First-principles data

According to DFT (PBEsol), tetragonal intermetallic Mn₂AgAl₃ in P4/mmm ([001] axis strained uniaxially by -4.5%) has a lattice constant a of 2.820 Å, a lattice constant c of 10.21 Å, a density of 6.105 g/cm³, a mean distance to the nearest neighbour of 2.573 Å, a shortest distance from Mn to its first shell of neighbours of 2.520 Å and a longest distance from Mn to its first shell of neighbours of 2.820 Å.
At the r2SCAN meta-GGA level, orthorhombic Ir₂InB (iridium indium boride) in Cmcm ([010] axis strained uniaxially by -1%) shows a lattice constant a of 2.936 Å, a lattice constant b of 12.98 Å, a lattice constant c of 5.782 Å, a density of 15.38 g/cm³, a mean distance to the nearest neighbour of 2.359 Å and a shortest distance from In to its first shell of neighbours of 2.858 Å.
At the r2SCAN meta-GGA level, tetragonal intermetallic VRh₈ in I4/mmm (pressurized to 6 GPa) shows a lattice constant a of 7.994 Å, a lattice constant c of 3.754 Å, a density of 12.10 g/cm³, a mean distance to the nearest neighbour of 2.616 Å, a shortest distance from V to its first shell of neighbours of 2.623 Å and a longest distance from V to its first shell of neighbours of 2.640 Å.
At the r2SCAN meta-GGA level, hexagonal TiC (titanium carbide) in P6₃/mmc (pressurized to 6 GPa) shows a lattice constant a of 3.017 Å, a lattice constant c of 5.332 Å, a density of 4.733 g/cm³, a mean distance to the nearest neighbour of 2.193 Å, a shortest distance from C to its first shell of neighbours of 2.193 Å and a longest distance from C to its first shell of neighbours of 2.193 Å. Experimentally, TiC (face-centred cubic, Fm-3m) at ambient pressure has a density of 4.93 g/cm³ (298 K). Experimentally, TiC (hexagonal martensite, P63/mmc) at ambient pressure has a = 3.06 Å (deformation-induced martensite).
At the r2SCAN meta-GGA level, CdSc2HfO6 in P-6m2 shows a lattice constant a of 3.504 Å, a lattice constant c of 12.53 Å, a density of 5.939 g/cm³ and a mean distance to the nearest neighbour of 2.048 Å.
According to r2SCAN meta-GGA, Cd4ZnO5 in R3m (at 8 GPa) has a lattice constant a of 3.402 Å, a lattice constant c of 43.54 Å, a density of 6.792 g/cm³ and a mean distance to the nearest neighbour of 2.080 Å.
According to DFT (PBEsol), Fe5Al3 in Cmmm (-0.75% uniaxial strain along [001]) has a lattice constant a of 5.641 Å, a lattice constant b of 7.971 Å, a lattice constant c of 3.946 Å, a density of 6.741 g/cm³, a mean distance to the nearest neighbour of 2.413 Å and a shortest distance from Fe to its first shell of neighbours of 2.390 Å.
According to HSE06 hybrid DFT, rhombohedral LiLuS₂ (lithium lutetium sulfide) in R3̄m (under biaxial strain of -4.5% in the (0001) plane) has a lattice constant a of 3.654 Å, a lattice constant c of 18.84 Å, a density of 5.625 g/cm³, a mean distance to the nearest neighbour of 2.627 Å, a shortest distance from Lu to its first shell of neighbours of 2.636 Å and a longest distance from Lu to its first shell of neighbours of 2.636 Å. Measurements on unstrained LiLuS2 (R-3m) find a = 3.813, c = 18.41 Å.